Simulation summary

Au1 Bi1 Hg2 [F4̄3m]
functional: PET-MAD-S 1.6 (machine-learned potential)
average volume per atom: 24 Å³ per atom

LuScSi2Se7 [C2], at 8 GPa
functional: DFT (r2SCAN)
average electron effective mass: 0.49 m_e

Ag1 Al1 Cu2 [R3m]
functional: DFT (PBEsol)
average volume per atom: 13 Å³ per atom

ordered Cd₀.₅Zn₀.₅P₂ [F222]
functional: PET-OMat-S (machine-learned potential)
shear modulus (VRH average): 29.38 GPa
Young's modulus (Voigt–Reuss–Hill average): 72.98 GPa
Voigt-Reuss-Hill Poisson ratio ν_VRH: 0.242
polycrystalline longitudinal sound velocity: 4.662 km s⁻¹
shear sound speed (polycrystalline): 2.720 km s⁻¹
ΘD (elastic): 325.5 K

InGaAl2Sb4 [P-4m2]
functional: PET-OMAD-S+D3(BJ) (machine-learned potential)
shear modulus (VRH average): 24.79 GPa
Young's modulus (Voigt–Reuss–Hill average): 64.23 GPa
C11: 90.96 GPa
C12: 23.54 GPa
C13: 41.89 GPa
C33: 73.75 GPa

cinnabar-type cadmium(II) telluride
functional: DFT (PBE)
bulk modulus B: 39 GPa
expt.: CdTe (zincblende, F-43m): bulk modulus 42 GPa (powder, high-pressure XRD)

arsenopyrite (iron arsenide sulfide), under biaxial strain of -2.25% in the (001) plane, other dimensions fixed
functional: DFT (PBEsol)
average electron effective mass: 2.29 m_e

Co7 Cu1 [C2/m], +1% strain along the [001] axis, no transverse cell relaxation
functional: MACE-MPA-0 (machine-learned potential)
strain-induced change in total energy: 0.909 meV atom⁻¹
uniaxial normal stress (compression negative): 2.615 GPa

L12 PtAu₃
functional: DFT (r2SCAN)
length of lattice vector a: 4.077 Å
density ρ: 19.25 g/cm^3
mean nearest-neighbor separation: 2.883 Å
shortest Pt–neighbor distance in the first coordination shell: 2.883 Å
distance from Pt to its farthest first-shell neighbor: 2.883 Å

Mn1 O8 Zn6 [Fm3̄m]
functional: WC
net magnetic moment μ: 0.2 μ_B/atom

Ba5Ni2CrO10 [I4/mmm]
functional: PBE+U
length of lattice vector a: 5.537 Å
c-axis length: 19.01 Å

TiNbMo2 [C2/m]
functional: DFT (PBE)
shear sound speed (polycrystalline): 2.556 km s⁻¹
ΘD (elastic): 337.6 K

Ge1 Hf1 Si3 Zr1 [Cm]
functional: optB88-vdW
near-Fermi-level density of states (DOS, window half-width ≈ 0.4 eV): 0.298 states/eV per atom

Ag5 O6 Pb2 [P3̄1m], uniaxial strain ∥ [0001]: -2.4%
functional: vdW-DF-C09
average volume per atom: 15 Å³ per atom
expt.: unstrained Ag5 O6 Pb2 (P-31m): volume 15.03 Å³/atom (diffraction)

Na2CaSnO4 [C2/m], -1.6% biaxial strain in the (010) plane
functional: DFT (PBEsol)
calculated minimum direct energy gap: 2.213 eV

rock-salt LuBi [Fm-3m], +1.6% uniaxial strain along [111]
functional: WC
near-Fermi-level density of states (DOS, window half-width ≈ 0.2 eV): 0.152 states/eV per atom
Fermi-surface average of vF: 7.735 10⁵ m/s
strain-induced change in total energy: 1.561 meV atom⁻¹
uniaxial normal stress (compression negative): 1.085 GPa

ordered W₀.₂₅Mo₀.₇₅C [P6₃/mmc], -2.4% (0001) biaxial strain
functional: PET-OMAD-S (machine-learned potential)
strain-induced change in total energy: 25.91 meV atom⁻¹
average in-plane stress (tensile positive): -17.63 GPa

O9 Pb3 Sn1 Ti2 [Cm], uniaxial strain ∥ [010]: -0.5%
functional: BLYP
remark: doubtful: the cell may not be fully relaxed
calculated VBM–CBM gap: 2.4 eV

Hf1 O4 V1 [P4̄2₁m], ferromagnetic configuration
functional: DFT (PBEsol)
net magnetic moment μ: 0.2 μ_B/atom

Al1 B3 Nb2 V2 [P6₃/mmc]
functional: DFT (PBE)
formation energy from the elements: -0.4 eV atom⁻¹

Cr1 Mo1 N2 [P3m1], -3% strain along the [11̄00] axis, no transverse cell relaxation
functional: TPSS
near-Fermi-level density of states (DOS, window half-width ≈ 0.4 eV): 0.519 states/eV per atom
strain-induced change in total energy: 15.27 meV atom⁻¹
uniaxial normal stress (compression negative): -18.22 GPa

HP3-silicon(IV) sulfide
functional: GW (G₀W₀@PBE)
calculated minimum direct energy gap: 4.380 eV

ordered W₀.₆₂₅Mo₀.₃₇₅ [P2], at a pressure of 16 GPa
functional: EAM (force field)
average volume per atom: 15 Å³ per atom

tungsten(IV) sulfide (WS₂) [P6₃/mmc], +1.5% (0001) biaxial strain
functional: SevenNet-l3i5+D3(BJ) (machine-learned potential)
strain-induced change in total energy: 6.905 meV atom⁻¹
average in-plane stress (tensile positive): 4.095 GPa

Cr1 Fe1 Ga2 [P4/mmm], uniaxial strain ∥ [110]: +1.6%
functional: DFT (PBE)
calculated VBM–CBM gap: 0.0 eV

InGaN2 [R3m]
functional: PBE+D3(BJ)
calculated minimum direct energy gap: 0.170 eV
expt.: In0.5Ga0.5N (alloy, wurtzite, P63mc): band gap 1.75 eV (film, 295 K, optical absorption)

Au2 In1 Sb3 [Imm2], constrained to the InGa₂Sb₃ lattice
functional: DFT (PBE)
mean nearest-neighbor separation: 2.711 Å
average Au-site bond length (4 nearest neighbors): 2.687 Å

ordered Hf₀.₂₅Zr₀.₇₅O₂ [Amm2]
functional: DFT (PBEsol)
average volume per atom: 11 Å³ per atom

CdSnO2 [P4/mmm]
functional: RPBE
near-Fermi-level density of states (DOS, window half-width ≈ 0.2 eV): 0.119 states/eV per atom

KLiH2S2 [P-4m2]
functional: PBE+D3(BJ)
calculated minimum direct energy gap: 3.096 eV

TiRuO4 [P21/c], +1.12% shear strain between [001] and [010]
functional: MACE-MPA-0 (machine-learned potential)
strain-induced change in total energy: 0.391 meV atom⁻¹
shearing stress (τ): 1.127 GPa

rock-salt vanadium(IV) carbide
functional: AM05
average volume per atom: 9 Å³ per atom
expt.: volume 9.14 Å³/atom (diffraction)